compound & symmetry & system & method & remark & calculated VBM–CBM gap [eV] & expt. \\
\hline
ordered Mg0.25Zn0.75Se & R3m, rhombohedral & - & HISS+SOC & - & 2.86 & - \\
Fe2NiPd & Cmmm, orthorhombic & lattice fixed to that of Fe2PtPd & HSE & - & 0.00 & - \\
MgPt2Ga & I4/mmm, tetragonal & - & AM05+SOC & - & 0.00 & - \\
HfMoSn2S8 & C2/m & - & HSE03 & - & 0.00 & - \\
Rb3K3TeS2Se3 & R3, rhombohedral & - & GGA-PBEsol & - & 0.72 & - \\
RuRh4Al5 & P4/m, tetragonal & - & WC & - & 0.00 & - \\
Zr3Pt2PdZn3 & P-62m, hexagonal & - & HISS & - & 0.00 & - \\
Cu2InGaS4 & I-4, tetragonal & uniaxial ε_[110] = +1.5%, ε_⊥ = 0 & DD-RSH-CAM & - & 2.19 & - \\
VPdSi & P63/mmc, hexagonal & - & TM & - & 0.00 & - \\
Co2NiGe2 & R3m & - & HSE & - & 0.00 & - \\
RbMgSb & P4/nmm, tetragonal & under 0.5 GPa pressure & HSE & - & 1.67 & - \\
K2CaSn2S4 & C2/m, monoclinic & - & RS-DDH+SOC & - & 1.93 & - \\
Cs3KPb4O6 & R3, rhombohedral & - & evGW0@PBEsol & - & 2.75 & - \\
Sc3LiIn3Si2 & P-62m, hexagonal & - & GGA-PBEsol & - & 0.00 & - \\
chalcopyrite AGS & I-42d, tetragonal & under uniaxial strain of +0.75% in the [001] direction & r²SCAN & - & 1.55 & unstrained AgGaS2 (I-42d): band gap 2.73 eV \\
LuAgO & P4/nmm & - & GGA-PBEsol & - & 0.00 & - \\
ordered In0.5Al0.5Sb & Pmmn, orthorhombic & - & HISS & doubtful: it relaxed to a cell whose proportions differ from the given one's by over 8% & 0.00 & - \\
La2CuNiSb2 & P-6m2, hexagonal & - & PBEsol+DMFT & - & 0.00 & - \\
B2Al5As4Sb3 & R3m & - & LDA & - & 0.00 & - \\
tantalum(V) oxide (Ta2O5) & Cmmm, orthorhombic & +2% isotropic strain within the (001) plane & LDA & - & 2.10 & unstrained Ta2O5 (phase not stated): band gap 3.9 eV \\
CaMgAl4 & F-43m, cubic & - & AM05 & - & 0.00 & - \\
HgZn3SeTe3 & R3m, rhombohedral & under 3 GPa pressure & r²SCANh & - & 0.86 & - \\
Cs2Ga2BrCl5 & P1, triclinic & under biaxial strain of +2% in the (001) plane, other dimensions fixed & HSE & - & 4.77 & - \\
Rb3TaS2Se2 & Fmm2, orthorhombic & - & MN12-SX & - & 3.05 & - \\
BaPdBiO6 & P312, trigonal & - & HSE & - & 0.00 & - \\
LiRuIn2 & Fm-3m, cubic & - & r²SCAN & - & 0.00 & - \\
Mg3SnTe4 & R-3m, rhombohedral & - & HSEsol & - & 0.23 & - \\
Mg2Zn2S3Se & P3m1, trigonal & - & DD-PBE0 & - & 3.36 & - \\
TaPd2 & Cmcm, orthorhombic & +0.8% isotropic strain within the (001) plane & HSE & doubtful & 0.00 & - \\
Zn6SeSTe4 & I222, orthorhombic & - & LDA & doubtful: the gap is so narrow that the bands may be crossed or inverted & 0.14 & - \\
Cs2InSb & Amm2, orthorhombic & - & LDA & - & 0.19 & - \\
Bi3InSe3Te3 & R3m, rhombohedral & - & vdW-DF-cx & - & 0.44 & - \\